Cu4Zr2Se3S3 (Cm); MN15; calculated band gap 2.73 eV
Mn2CoGa (P4mm); PBEsol+SOC; calculated band gap 0.00 eV [measured: Mn2CoGa (F-43m): band gap 0 eV (metallic, no gap)]
Ba4SbI4Cl (Immm); HSE; calculated band gap 1.91 eV
Na3In3SeS5 (P31m); HSE; calculated band gap 2.74 eV
SeO2 (Fdd2); HSE; calculated band gap 3.77 eV
zinc-blende ZnS (F-43m), +3% uniaxial strain along [110], other dimensions held; WC; calculated band gap 1.79 eV [measured: unstrained ZnS (sphalerite, F-43m): band gap 3.6 eV (at Γ)]
BaSrAl2Ga2O8 (P-3), biaxial ε_∥ = -0.5%, (0001) plane; r2SCAN+SOC; calculated band gap 4.36 eV
KRhF6 (R-3); HISS; calculated band gap 3.04 eV
Pb2CdS2Se (Cm), biaxially strained by +3% in the (001) plane, cell otherwise fixed; LC-ωPBE+SOC; calculated band gap 5.06 eV
Ba6HfO8 (Fm-3m); HSE; calculated band gap 3.83 eV
Mo2Si (I4/mcm), +1.8% [100]/[001] shear strain; HSE; calculated band gap 0.00 eV
RbKNa4H6 (C2/m); HSE; calculated band gap 4.02 eV
BaCaAu2P2 (P-3m1), on the lattice of BaCaAg2P2; HLE17; calculated band gap 0.00 eV
MgC2 (P42/mnm); HSE; calculated band gap 3.77 eV
ceria (CeO2), [001] axis strained uniaxially by +0.75%; M05; calculated band gap 4.41 eV [measured: unstrained CeO2 (fluorite, Fm-3m): band gap 3.23 eV (diffuse reflectance)]
zinc-blende aluminum arsenide; HSE; calculated band gap 2.12 eV [measured: band gap 2.16 eV (approximate)]
Cs2RbKH4 (Cmmm); HSE; calculated band gap 3.05 eV
BaSr5Si2O10 (Fmm2), biaxial ε_∥ = -3.6%, (001) plane; HISS+SOC; calculated band gap 6.13 eV
Hf2RuRh (Fm-3m); HSE; calculated band gap 0.00 eV
BeCuP (F-43m); AM05; calculated band gap 0.72 eV
bismuth niobate (Pbcn); HSE; calculated band gap 3.62 eV [measured: BiNbO4 (phase not stated): band gap 2.6 eV]
CsRb3S2 (P-4m2); HSE03; calculated band gap 2.58 eV
AlZrIn6 (P4/mmm); HSE; calculated band gap 0.00 eV
ScAlN2 (P4/mmm), biaxial ε_∥ = +1.2%, (001) plane; DFT-LDA; calculated band gap 0.59 eV
Li2S (Pnma), -1.5% biaxial strain in the (100) plane, other dimensions held; DD-r2SCANH; calculated band gap 5.95 eV
SbNO (Cc), biaxial ε_∥ = +0.5%, (001) plane; DD-r2SCANH; calculated band gap 3.69 eV
CdBiS2Br (C2/m); r²SCAN; calculated band gap 2.15 eV
Sr2HfSnO6 (C2/m); HSE; calculated band gap 5.89 eV
hexagonal GST-147, uniaxial strain ∥ [11-20]: +1.5%, transverse dimensions constant; B1WC; calculated band gap 0.73 eV [measured: GeSb4Te7 (amorphous): optical gap 0.5 eV (film, optical transmission)]
LaOF (F-43m); OFR2; calculated band gap 4.98 eV
Ca4AuZn (P4/mmm); DFT-LDA; calculated band gap 0.00 eV
Na2MgZrTe4 (P2/m); HISS; calculated band gap 0.97 eV